DFT results

Formula & Symmetry & System & Functional & Remark & Theoretical E_g [eV] & lab value \\
\hline
TiBrI2 & Ama2, #40 & +2% uniaxial strain along [010] & HSE06+D3(BJ) & doubtful & 0.81 & - \\
Nb2BiS6 & C2/m, #12 & -0.5% biaxial strain in the (001) plane & HSE12s & - & 0.00 & - \\
HfTi2N2 & Immm, #71 & - & PBEsol+DMFT & - & 0.00 & - \\
D022 vanadium trialuminide & - & - & WC & - & 0.00 & - \\
In2BiAs & P-4m2, #115 & - & HSE & - & 0.00 & - \\
AlGaS2Se & Cmc21, #36 & +1.6% biaxial strain in the (010) plane & PBEsol+D3(BJ) & - & 2.12 & - \\
C40 titanium disilicide & - & +0.5% uniaxial strain along [1-100] & HSE & - & 0.00 & unstrained TiSi2 (Fddd): band gap = 0 eV (a metal, no gap) \\
caesium hexachloroantimonate (CsSbCl6) & R-3m, #166 & - & MS2 & - & 2.40 & - \\
ReNi7 & Fm-3m, #225 & - & HSE & - & 0.00 & - \\
A-type Y2O3 & P-3m1 & -3% uniaxial strain along [11-20] & HSE & - & 5.79 & unstrained Y2O3 (cubic bixbyite, Ia-3): optical gap = 5.71 eV (powder, diffuse reflectance) \\
NbCu3Al & Cmcm, #63 & - & HSE12 & - & 0.00 & - \\
Ta3Sb4 & I4/mmm, #139 & on the lattice of Zr3Sb4 & vdW-DF3-opt1 & - & 0.00 & - \\
PTe & Cmcm, #63 & - & HSE & - & 0.00 & - \\
C4H6N2Se3 & P21/c, #14 & on the lattice of C4H6N2S3 & HSE06+D3 & - & 3.13 & - \\
MgMnW2O8 & P2, #3 & spins parallel & r²SCAN & doubtful: the cell isn't fully relaxed & 1.62 & - \\
Np3Se4 & I-43d, #220 & +2.4% uniaxial strain along [001] & GGA-PBEsol & - & 0.00 & - \\
C10H8Br2F2Sb2Pt & P-1, #2 & - & HSE06+D3 & - & 0.96 & - \\
Li6TaBiO8 & Fmm2, #42 & -1% uniaxial strain along [010] & HSE & - & 3.91 & - \\
Sr2CdPBi & Cmc21, #36 & - & LC-ωPBE & - & 5.10 & - \\
LaFe2Ga & P63/mmc & on the lattice of LaFe2Si & HSE & - & 0.00 & - \\
Y2WCo2 & Immm, #71 & - & DFT-LDA & - & 0.00 & - \\
C3H3N7O3 & P-1, #2 & - & CAM-B3LYP & - & 7.49 & - \\
MnFePtNi & P4mm, #99 & at 12 GPa & GGA-PBEsol & not the ground state & 0.00 & - \\
Sc5Pt4Ga & P4/mmm, #123 & - & HSE & - & 0.00 & - \\
MgPd2Ag & F-43m, #216 & - & HSE & - & 0.00 & - \\
VRu3 & Imm2 & - & r²SCAN & - & 0.00 & - \\
Co2AgSb4 & R-3m & - & PBEsol+DMFT & - & 0.00 & - \\
TaSbO5 & Pmc21, #26 & - & WC & - & 0.33 & - \\
Ga2Al3BAs6 & Cm & +2.4% biaxial strain in the (010) plane & HSE & - & 1.19 & - \\
Hf6InGaN & P3m1 & - & HSE & - & 0.00 & - \\
D019 Fe3Ga & - & spins 120° order & DFT-LDA & - & 0.00 & - \\
IrPt4Ni3Si4 & Pm, #6 & - & TPSS & - & 0.00 & - \\